G0W0 with the Wannier-Mott model (from r²SCAN) gives cubic Zn₃CdSe₄ (P4̄3m, cubic) (remark: with the binding by the Wannier-Mott model) a calculated G0W0+BSE optical gap of 2.39 eV and a lowest zero-momentum exciton energy E_X (G0W0/BSE) of 2.39 eV. As measured, Zn3CdSe4 (alloy, F-43m) has a band gap of 2.46 eV (film, 15 K, photoluminescence).

r2SCAN predicts that wurtzite-stannite Cu2CdGeS4 (Pmn21) has a r2SCAN electronic dielectric constant of 7.85.

r²SCAN+rVV10 predicts that chalcopyrite SnBeAs₂ has a Wulff shape elongation of 1.02, a flatness of the crystal's equilibrium form of 1, a relative area of the most exposed facet family in the Wulff construction of 31 %, a mean surface energy of the equilibrium morphology of 1.015 J/m^2, a formation energy of a 5-nanometer particle of -0.082 eV atom⁻¹ and a sphericity of the equilibrium crystal shape of 0.97.

r²SCAN, against HSE06's band edges gives Y on Zr's site in Zr3N4 (Pnma) a donor transition level below the conduction band minimum of 1.94 eV, an acceptor CTL w.r.t. VBM of 0.05 eV and a trap depth of the deepest defect level, relative to the nearest band edge of 0.05 eV.